{"formula": "Cd3Mg3S5Te", "sg": "P3m1", "xc": "SCAN+rVV10", "volume [Å³ per atom]": 25}
{"formula": "herzenbergite (tin monosulfide)", "case": "(010) in-plane biaxial strain of -1.2%", "xc": "DFT (PBEsol)", "remark": "doubtful: it relaxed to a cell whose proportions differ from the given one's by over 8%", "volume [Å³ per atom]": 23, "lab value": "unstrained SnS (Pnma): volume 24.31 Å³/atom (diffraction)"}
{"formula": "MgLaAgP2", "sg": "Cm", "xc": "DFT (PBEsol)", "volume [Å³ per atom]": 21}
{"formula": "Nb2CSb MAX phase", "sg": "P6_3/mmc", "xc": "SevenNet-0 (machine-learned potential)", "volume [Å³ per atom]": 16}